compound & space group & system & theory & remark & result & measured \\
\hline
Sr2ZrRuO6 & I4/m, no. 87 & - & HSE06 & - & max. atomic spin moment ms 1.196 μB & - \\
SrAl2ZrO6 & I-42m, no. 121 & - & LDA & - & electron band mass 1.28 m_e & - \\
BaSrZr2O6 & Imm2 & at 4 GPa & r2SCAN & doubtful & orientationally averaged effective hole mass (harmonic average) 2.426 m_e & - \\
rutile vanadium(IV) oxide & P4_2/mnm, no. 136 & +1.5% biaxial strain in the (110) plane & PBEsol & - & computed VBM–CBM gap 0.00 eV & unstrained VO2 (phase not stated): band gap = 0.67 eV (semiconducting state, below transition) \\
CoPt2PdSi4 & Pm, no. 6 & - & r2SCAN & - & D(E) averaged from about 0.2 eV below to about 0.2 eV above EF 0.267 states/eV per atom & - \\
Zn2SSe & R3m, no. 160 & - & Stillinger-Weber (force field) & - & relative total energy (P3m1 phase taken as zero) 2.23 meV per atom & - \\
Mg2SnGeO6 & Cm, no. 8 & -0.5% biaxial strain in the (100) plane & PBEsol & - & atomic volume 11.8 Å3/atom & - \\
alpha-NaFeO2-type potassium bismuth disulfide & - & - & PBE & - & unit cell dimension a 4.157 angstrom; lattice parameter c 22.35 angstrom; calculated density 4.650 g/cm3; avg. NN distance rNN 2.959 angstrom & a = 4.129, c = 22.09 Å (293 K, diffraction) \\
silicon(IV) oxide (SiO2) & I-4m2, no. 119 & -1.5% biaxial strain in the (100) plane & WC & - & orientationally averaged effective hole mass (harmonic average) 1.880 m_e & - \\
La2ScTaO7 & Cmmm & on the lattice of La2LuTaO7 & PBE & doubtful & orientationally averaged effective hole mass (harmonic average) 1.322 m_e & - \\
cubic strontium titanium trioxide & - & at 6 GPa & TPSS & - & electron band mass 0.55 m_e & SrTiO3 (Pm-3m): electron mass = 1.5 mₑ (a cyclotron mass, at a low temperature, by quantum oscillations, on electron-doped single crystals) \\
CoAl3 & Pm-3m, no. 221 & -3% uniaxial strain along [111] & PBEsol & - & unit cell dimension a 3.744 angstrom; calculated density 4.430 g/cm3; avg. NN distance rNN 2.614 angstrom; minimum first-shell coordination distance d_min of Co 2.614 angstrom; maximum first-shell bond length around cobalt 2.681 angstrom & - \\
GaSe & - & sheet, -1.2% biaxial strain in its plane & PBE & - & lowest zone-centre optic mode frequency (negative when imaginary) 53.75 1/cm & - \\
NiCuAl2 & P3m1, no. 156 & - & SevenNet-0 (machine-learned potential) & without LO-TO splitting & ω_max(Γ) 385 1/cm & - \\
WTiO4 & Cmmm, no. 65 & -1% biaxial strain in the (100) plane & PBE & - & D(E) averaged from about 0.2 eV below to about 0.2 eV above EF 0.603 states/eV per atom; strain energy per atom 3.830 meV per atom; half-trace of the in-plane stress tensor (compression negative) -5.707 GPa & - \\
LiZnPSe4 & I-4 & - & PBEsol & - & elastic stiffness coefficient c13 22.60 GPa; elastic stiffness coefficient c33 34.65 GPa; elastic stiffness coefficient c44 16.56 GPa; Poisson's ratio from the Hill-averaged bulk and shear moduli 0.309; vL (polycrystal) 3.174 km s⁻¹; transverse wave speed cT in a polycrystalline solid 1.670 km s⁻¹ & - \\
SnSi3 & P3m1, no. 156 & on the lattice of GeSi3 & LDA & without LO-TO splitting & ω_max(Γ) 532 1/cm & - \\
LiTi3O6 & P-3m1, no. 164 & - & PBEsol & - & D(E) averaged from about 0.2 eV below to about 0.2 eV above EF 0.537 states/eV per atom; spin polarization near the Fermi level 76.70 %; max. atomic spin moment ms 0.302 μB & - \\
YAl2BO6 & R32, no. 155 & - & MACE-MPA-0 (machine-learned potential) & - & lowest zone-centre optic mode frequency (negative when imaginary) -113.1 1/cm & - \\
TiNbAlC & P-6m2 & - & PBEsol & - & unit cell dimension a 3.052 angstrom; lattice parameter c 13.80 angstrom; calculated density 5.364 g/cm3; avg. NN distance rNN 2.303 angstrom; minimum first-shell coordination distance d_min of Al 2.856 angstrom; maximum first-shell bond length around aluminum 3.052 angstrom & - \\
barium zirconium oxide (BaZrO3) & P4mm, no. 99 & at 8 GPa & PBEsol & doubtful; without LO-TO splitting & ω_max(Γ) 561 1/cm & BaZrO3 (cubic perovskite, Pm-3m) at ambient pressure: highest zone-centre phonon = 516 cm⁻¹ (single crystal, infrared reflectivity with Kramers-Kronig analysis) \\
Cd3In2SiO8 & Cm, no. 8 & +1% biaxial strain in the (100) plane & MACE-MPA-0 (machine-learned potential) & - & strain energy per atom 1.220 meV per atom; half-trace of the in-plane stress tensor (compression negative) 1.415 GPa & - \\
InLi7O4 & C2/m, no. 12 & - & revPBE & doubtful: it includes the strain energy of another functional's geometry & formation energy per atom -1.34 eV/atom & - \\
PdRu3GeSi3 & Pm, no. 6 & - & SevenNet-l3i5 (machine-learned potential) & - & formation energy per atom -0.52 eV/atom & - \\